formula	symmetry	method	result	observed
Cd2SnS2Se	P3m1	PET-OMAD-S (machine-learned potential)	elastic constant C44 16.67 GPa; Poisson's ratio (Hill average) 0.298; longitudinal speed of sound in a polycrystal 3.025 km/s; transverse speed of sound in a polycrystal 1.623 km/s; elastic Debye temperature 181.8 K	-
GaTaC2	P63mc	PET-OMat-S (machine-learned potential)	elastic constant C44 56.50 GPa; Poisson's ratio (Hill average) 0.327; longitudinal speed of sound in a polycrystal 5.246 km/s; transverse speed of sound in a polycrystal 2.659 km/s; elastic Debye temperature 372.0 K	-
Au	-	PBE	elastic constant C44 27.78 GPa; Poisson's ratio (Hill average) 0.435; longitudinal speed of sound in a polycrystal 3.029 km/s; transverse speed of sound in a polycrystal 1.029 km/s; elastic Debye temperature 133.2 K	C44 = 41.5 GPa (fcc, single crystal, 298 K, adiabatic), Poisson's ratio = 0.44 (293 K), longitudinal speed of sound = 3.24 km/s (polycrystal, 295 K), transverse speed of sound = 1.225 km/s (cubic, 0 K), Debye temperature = 165 K (compiled low-temperature limit)
B2 MgAg	No. 221	PBEsol	elastic constant C44 56.05 GPa; Poisson's ratio (Hill average) 0.309; longitudinal speed of sound in a polycrystal 4.316 km/s; transverse speed of sound in a polycrystal 2.269 km/s; elastic Debye temperature 290.0 K	C44 = 51.7 GPa (beta', single crystal, 77 K)
Si$_6$Ge$_5$Sn	No. 156	MACE-MPA-0 (machine-learned potential)	elastic constant C44 33.90 GPa	-
In2GaAlS6	R3	SevenNet-0 (machine-learned potential)	elastic constant C44 8.83 GPa; Poisson's ratio (Hill average) 0.412; longitudinal speed of sound in a polycrystal 4.360 km/s; transverse speed of sound in a polycrystal 1.687 km/s; elastic Debye temperature 208.1 K	-
Sn$_2$GeSi$_7$	No. 160	PET-OMAD-S (machine-learned potential)	elastic constant C44 29.61 GPa; Poisson's ratio (Hill average) 0.286; Vickers hardness (empirical estimate) 5.308 GPa; longitudinal speed of sound in a polycrystal 5.651 km/s; transverse speed of sound in a polycrystal 3.091 km/s; elastic Debye temperature 361.5 K	-
Mg2ZrSnO6	P4/mmm	MACE-MPA-0 (machine-learned potential)	elastic constant C44 41.29 GPa	-